Comparing methods with experiment: superconducting temperature

ZrB12 (Fm-3m). Measurements give 5.82 K. Calculations give 6.5 K with r2SCAN, by Allen and Dynes formula, 5.2 K with r²SCAN and 2.7 K with isotropic Eliashberg theory in PBEsol.

LuIn3 (Pm-3m). In the lab it is 0.2 K (AuCu3 type) and 0.24 K. Calculations give 0.4 K with anisotropic Eliashberg theory in PBEsol and 0.4 K with isotropic Eliashberg theory in PBEsol.

Zr3Al (Pm-3m). In the lab it is 0.73 K and 0.72 K (Cu3Au type). Calculations give 0.75 K with r2SCAN, by McMillan's formula, 0.7 K with isotropic Eliashberg theory in r2SCAN and 0.67 K with r²SCAN.

NaAlSi (P4/nmm). Measurements give 6.8 K (from the heat capacity, on a single crystal) and 7 K (anti-PbFCl type). Calculations give 0 K with r²SCAN.